Calculated properties

HfMo4Sb4 (I4/m) by r²SCAN -> bulk modulus B0 124 GPa
rhombohedral LaTlSe2 (R-3m) by r²SCAN+rVV10 -> bulk modulus B0 41 GPa
Cs2NaVO4 (P21/m) by r²SCAN -> bulk modulus B0 36 GPa
orthorhombic Re2P (Pnma) by GGA-PBE -> bulk modulus B0 299 GPa [measured: bulk modulus 304 GPa (powder)]
L-SbOF (Pnma) by r²SCAN+rVV10 -> bulk modulus B0 34 GPa
monoclinic CdSbO2F (P21/m) by r²SCAN -> bulk modulus B0 54 GPa
La2Y4Se9S2 (Pm), no spin by r²SCAN -> bulk modulus B0 70 GPa
tetragonal Ga4PtIrLi (P4/mmm) by r²SCAN -> bulk modulus B0 141 GPa
rhombohedral Li2GeTeO6 (R3) by r²SCAN -> bulk modulus B0 92 GPa
tetragonal VBeCsS4 (I-4) by r²SCAN+rVV10 -> bulk modulus B0 21 GPa
orthorhombic GaPd2 (Pnma) by r²SCAN -> bulk modulus B0 165 GPa
Ni2Lu Laves phase by r²SCAN -> bulk modulus B0 144 GPa